When an As_Te center in AuKTe in No. 194 (1 of 8 replaced) is calculated with r2SCAN, the lattice constant a is 4.651 Å, the unit-cell parameter c is 9.920 Å, the average distance from the impurity site to the 3 nearest atoms is 2.479 Å and the change in average atomic volume is -1.357 %.

When Mo10Si5P in No. 97 is calculated with r2SCAN, the lattice constant a is 9.617 Å and the unit-cell parameter c is 4.885 Å.

We ran r2SCAN on ZnPd2Sr in No. 12 and found that its lattice constant a is 9.838 Å, its unit-cell parameter b is 5.680 Å and its unit-cell parameter c is 8.883 Å.

When Ge substituting for Sn in Sr2SnO4 in Cmce (1 in 4) is calculated with HSE06, the lattice constant a is 5.649 Å, the unit-cell parameter b is 12.46 Å, the unit-cell parameter c is 5.697 Å, the average distance from the impurity site to the 6 nearest atoms is 1.922 Å and the change in average atomic volume is -3.240 %.

We ran HSE06 on a Sb_Si center (site 1 of 3) in CaSiO3-walstromite (1 of 6 replaced) and found that its lattice constant a is 6.697 Å, its unit-cell parameter b is 6.833 Å, its unit-cell parameter c is 9.332 Å, its average distance from the impurity site to the 4 nearest atoms is 1.959 Å and its change in average atomic volume is 3.781 %.

We ran r2SCAN on a P_Cd center in wurtzite CdTe (1 of 18 replaced) and found that its lattice constant a is 4.634 Å and its unit-cell parameter c is 7.588 Å.

We ran r2SCAN on hexagonal diamond (C) and found that its lattice constant a is 2.505 Å, its unit-cell parameter c is 4.172 Å, its volumetric mass density is 3.518 g cm⁻³, its average nearest-neighbor distance ⟨dNN⟩ is 1.538 Å and its average distance between C and its 4 nearest neighbours is 1.544 Å. Experimentally, it has a = 2.52, c = 4.12 Å (diffraction). Experimentally, C (phase not stated) has a density of 3.52 g/cm³ (denser of two forms listed).

When Hf substituting for Ti in K2CdTiO4 in I-4 (1 in 4) is calculated with r2SCAN, the lattice constant a is 5.924 Å, the average distance from the impurity site to the 4 nearest atoms is 1.947 Å and the change in average atomic volume is 1.852 %.

When Ni substituting for Pd (site 3 of 5) in TaPd14Cu in P4/mmm (1 in 28) is calculated with r2SCAN, the lattice constant a is 5.539 Å, the unit-cell parameter c is 7.694 Å, the average distance from the impurity site to the 12 nearest atoms is 2.751 Å and the change in average atomic volume is -0.595 %.

We ran r2SCAN on a Mn_In center in wurtzite InN (4.17% Mn substitution) and found that its lattice constant a is 3.540 Å, its unit-cell parameter c is 5.686 Å, its average distance from the impurity site to the 4 nearest atoms is 1.983 Å and its change in average atomic volume is -1.018 %.

We ran r2SCAN on a Pb_Rh center in Ni2FeRhO6 in No. 146 (1 of 4 replaced) and found that its lattice constant a is 5.033 Å, its unit-cell parameter c is 13.61 Å, its average distance from the impurity site to the 6 nearest atoms is 2.158 Å and its change in average atomic volume is 2.333 %.

When KNaPH in P3m1 is calculated with PBEsol, the lattice constant a is 4.952 Å, the unit-cell parameter c is 4.208 Å, the volumetric mass density is 1.748 g cm⁻³, the average nearest-neighbor distance ⟨dNN⟩ is 2.179 Å and the average distance from P to the nearest atom is 1.459 Å.

When a Mn_Cu center in Cu2Ti3O in No. 213 (1 of 8 replaced) is calculated with r2SCAN, the lattice constant a is 6.723 Å, the average distance from the impurity site to the 12 nearest atoms is 2.730 Å and the change in average atomic volume is 1.499 %.

We ran r2SCAN on TiSn3S8 in R-3m and found that its lattice constant a is 7.371 Å and its unit-cell parameter c is 17.49 Å.

We ran r2SCAN on a Nb_Sc center (4-fold site) in CrSc2C2 in No. 12 (1 of 12 replaced) and found that its lattice constant a is 10.18 Å, its unit-cell parameter b is 4.680 Å, its unit-cell parameter c is 6.198 Å, its average distance from the impurity site to the 4 nearest atoms is 2.205 Å and its change in average atomic volume is -1.408 %.

We ran r2SCAN on an I_Se center (site 3 of 3) in Tl2SiSe3 in No. 2 (5.56% I substitution) and found that its lattice constant a is 7.020 Å, its unit-cell parameter b is 7.098 Å, its unit-cell parameter c is 8.930 Å and its change in average atomic volume is 2.983 %.